According to r²SCAN+D3(BJ), ZrVI6 [P-31m] (remark: not the ground state) has a unit cell dimension a of 7.220 Å and a c-axis length of 6.751 Å.

At the r²SCAN+rVV10 level, Sn2Pt2SSe7 [P1] shows a unit cell dimension a of 5.786 Å, a cell length b of 7.491 Å and a c-axis length of 7.491 Å.

At the DD-RSH-CAM level, SrCu2O2 [I41/amd] shows a theoretical widest band gap in the vicinity of the Fermi level of 4.162 eV and a theoretical E$_{LUMO}$ − E$_{HOMO}$ of 4.162 eV. In experiments on SrCu2O2 (I41/amd), the optical gap is 3.34 eV (at an unstated temperature, by spectroscopic ellipsometry, on a polycrystal).

According to HSE06, the (100) surface plane of AlTiTaO$_6$ [No. 102] (4.6 Å slab) has an ionization potential (IP) of 9.1 eV.

According to HSE06, the (001) surface plane of Mg$_6$Ga$_5$Al [No. 71] (6.4 Å slab) (remark: doubtful) has a work function φ of 3.7 eV.

According to PBEsol, Pb$_3$GeSn$_8$S$_8$Te$_2$Se$_2$ [No. 8] has a directionally averaged hole effective mass (harmonic mean) of 0.264 m_0.

According to PBEsol, the (010) surface of TiAl2 [Pmmn] (9.4 Å film) has a DOS within ~0.2 eV of E$_F$ of 0.827 states/eV per atom.

According to vdW-DF-cx, a Mo-on-As substitution in Co$_2$AsO$_4$Cl [No. 11] (substitution level 1/4) (remark: doubtful: it includes the strain energy of another functional's geometry) has a substitution energy of -3.6 eV.

At the MS0 level, an In-on-Hf substitution in Hf$_4$Co$_7$Ge$_6$ [No. 229] (substitution level 1/8) (remark: doubtful: it includes the strain energy of another functional's geometry) shows a substitution energy of 2.7 eV.

According to BEEF-vdW, CsHfTe2 [R3m] has a DOS within ~0.4 eV of E$_F$ of 0.531 states/eV per atom.

At the r2SCAN level, the (010) surface plane of BaMnF$_4$ [No. 36] (22.6 Å slab) (remark: not the ground state) shows a surface formation energy of 0.4 J/m^2.

At the r²SCAN+D3(BJ) level, a neutral S vacancy (site 1 of 2) in Sb$_6$S$_2$Se$_4$Te$_3$ [No. 1] (30-atom host supercell, chemical potentials taken from the elemental phases) shows a formation energy E$_f$ of 1.7 eV.